{"formula": "ordered Cd0.5Hg0.5S0.5Te0.5", "sg": "P3m1", "case": "-2% isotropic strain within the (0001) plane", "xc": "Stillinger-Weber (force field)", "mean atomic volume [Å3/atom]": 28.4}
{"formula": "hexagonal La2O2S", "sg": "P-3m1", "xc": "SevenNet-0 (machine-learned potential)", "mean atomic volume [Å3/atom]": 19.9, "measured": "volume = 19.70 Å³/atom (diffraction)"}
{"formula": "ordered Ge1.5Si1.5N4", "sg": "P31c", "case": "+1% isotropic strain within the (0001) plane", "xc": "GGA-PBEsol", "mean atomic volume [Å3/atom]": 11.5}
{"formula": "LiNbO3-type NiPbO3", "xc": "PBE+U", "mean atomic volume [Å3/atom]": 12.3}
{"formula": "Cd2 Hf1", "sg": "P6_3/mmc", "xc": "GGA-PBEsol", "mean atomic volume [Å3/atom]": 20.1}
{"formula": "C3 Ge5 Si8", "sg": "Cm", "case": "+1.2% isotropic strain within the (001) plane", "xc": "GFN1-xTB (tight binding)", "mean atomic volume [Å3/atom]": 18.7}
{"formula": "Zn2SSe", "sg": "P3m1", "case": "-0.5% biaxial strain in the (0001) plane", "xc": "PBE+D3(BJ)", "mean atomic volume [Å3/atom]": 21.4}
{"formula": "ordered Sn0.2Ge0.4Si0.4", "sg": "R3m", "case": "1 GPa", "xc": "GFN1-xTB (tight binding)", "mean atomic volume [Å3/atom]": 24.5}
{"formula": "Co1 Cu3 Pt3", "sg": "Imm2", "case": "+2.25% isotropic strain within the (001) plane", "xc": "SevenNet-l3i5 (machine-learned potential)", "mean atomic volume [Å3/atom]": 13.8}
{"formula": "ordered ZnS0.5Te0.5", "sg": "P3m1", "case": "1 GPa", "xc": "PET-MAD-S 1.6 (machine-learned potential)", "mean atomic volume [Å3/atom]": 23.6}
{"formula": "CsLiS", "sg": "P63/mmc", "xc": "PET-OMAD-S+D3(BJ) (machine-learned potential)", "mean atomic volume [Å3/atom]": 25.0}
{"formula": "Ba1 Bi1 K1 O6 Ti1", "sg": "F-43m", "case": "12 GPa", "xc": "MACE-MPA-0 (machine-learned potential)", "mean atomic volume [Å3/atom]": 13.0}
{"formula": "ordered Mg0.5Hg0.5Se0.5Te0.5", "sg": "R3m", "xc": "PBE+D3(BJ)", "mean atomic volume [Å3/atom]": 30.1}
{"formula": "Co1 Mn1 Pd2", "sg": "Pmmm", "case": "[001] axis strained uniaxially by +1%", "xc": "AM05", "mean atomic volume [Å3/atom]": 13.4}
{"formula": "C2 Si1 W1", "sg": "P3m1", "case": "-2% isotropic strain within the (0001) plane", "xc": "GGA-PBE", "mean atomic volume [Å3/atom]": 11.3}
{"formula": "wurtzite InSb", "sg": "P63mc", "xc": "GGA-PBEsol", "mean atomic volume [Å3/atom]": 34.6, "measured": "InSb (F-43m): volume = 33.98 Å³/atom (diffraction)"}